First-principles data

1. monoclinic Na4H4TeSSe2 in Cm: PET-OMat-S+D3(BJ) (machine-learned potential) average volume per atom 19.0 Å³ per atom
2. MnFeCoSi in F-43m: BEEF-vdW average volume per atom 11.0 Å³ per atom
3. NiAs-type aluminum arsenide in P63/mmc, +2% uniaxial strain along [0001]: AM05 average volume per atom 18.1 Å³ per atom [experimental value: unstrained AlAs (F-43m): volume 22.67 Å³/atom (diffraction)]
4. tetragonal BaPdGe3 in I4mm, -2% uniaxial strain along [110]: GGA-PBEsol average volume per atom 21.0 Å³ per atom
5. NiAl4Sn in P4/mmm: PET-OMat-S (machine-learned potential) average volume per atom 18.9 Å³ per atom
6. tetragonal indium(III) antimonide in I4/m: HSE average volume per atom 27.8 Å³ per atom [experimental value: InSb (F-43m): volume 33.98 Å³/atom (diffraction)]
7. tetragonal Cs2AgCl7 in I4/mmm, +0.8% uniaxial strain along [001]: r²SCAN average volume per atom 31.4 Å³ per atom
8. Ba3MgTe4 in Pm-3m: PET-OMAD-S (machine-learned potential) average volume per atom 38.9 Å³ per atom
9. orthorhombic Cs2MgI3Br in Immm: GGA-PBEsol average volume per atom 41.7 Å³ per atom
10. tetragonal ordered Cs2Te0.5Se0.5 in P4/mmm: r2SCAN+rVV10 average volume per atom 53.4 Å³ per atom
11. cubic AuLi in P213: LDA average volume per atom 14.2 Å³ per atom
12. hexagonal scandium monoxide in P63/mmc: r²SCAN average volume per atom 11.1 Å³ per atom
13. phenacite-type germanium(IV) nitride, at 15 GPa: GGA-PBEsol average volume per atom 11.5 Å³ per atom
14. wurtzite indium(III) phosphide in P63mc, -1.5% biaxial strain in the (10-10) plane: GGA-PBEsol average volume per atom 24.9 Å³ per atom [experimental value: unstrained InP (F-43m): volume 25.41 Å³/atom (diffraction)]
15. monoclinic lithium triniobate in Cm: GGA-PBEsol average volume per atom 13.2 Å³ per atom [experimental value: LiNb3O8 (P21/c): volume 11.40 Å³/atom (diffraction)]
16. hexagonal Pd2Si3 in P63/mmc, -1.2% uniaxial strain along [0001]: rev-vdW-DF2 average volume per atom 16.0 Å³ per atom
17. tetragonal ordered ScNbSn0.75Ge0.25 in I4mm: r2SCAN+rVV10 average volume per atom 20.8 Å³ per atom
18. InAsS in P21/m, +2.4% uniaxial strain along [100]: LDA average volume per atom 21.0 Å³ per atom
19. tetragonal Ba4Ge3O10 in I4/mmm, +1.5% uniaxial strain along [110]: PET-MAD-S 1.6+D3(BJ) (machine-learned potential) average volume per atom 13.2 Å³ per atom
20. tetragonal YNiSi in P4/nmm: r2SCAN+rVV10 average volume per atom 17.5 Å³ per atom
21. tetragonal NaGaTe2 in I4/mcm: HSE average volume per atom 29.0 Å³ per atom
22. monoclinic Ta2Zr in C2/m: PET-OMAD-S (machine-learned potential) average volume per atom 19.0 Å³ per atom
23. tetragonal ordered Mg0.5Zn0.5Hf0.25Zr1.75 in I4mm, +2% uniaxial strain along [001]: MACE-MPA-0 (machine-learned potential) average volume per atom 21.7 Å³ per atom
24. rhombohedral ordered Hg0.5Zn0.5Se0.75Te0.25 in R3m: GGA-PBEsol average volume per atom 27.0 Å³ per atom
25. SnGe in P-3m1, at 4 GPa: r2SCAN+SOC average volume per atom 27.1 Å³ per atom
26. rhombohedral ordered PbS0.25Te0.75 in R3m: GGA-PBEsol average volume per atom 40.6 Å³ per atom
27. Hf3Si in Pm-3m: r²SCAN average volume per atom 19.2 Å³ per atom
28. orthorhombic ordered Cs0.5Rb0.5NaTiO3 in Amm2: HSE average volume per atom 15.5 Å³ per atom
29. cubic Zn2Si in Fm-3m, -1% biaxial strain in the (001) plane: HSE average volume per atom 17.0 Å³ per atom
30. CaY2O4 in Cmcm: r2SCAN+D3(BJ) average volume per atom 13.9 Å³ per atom
31. orthorhombic Ba2Ru2RhAuB4 in C222: GGA-PBEsol average volume per atom 17.4 Å³ per atom
32. tetragonal ordered Mg0.2Cd0.8Se in I-4m2: LDA average volume per atom 27.2 Å³ per atom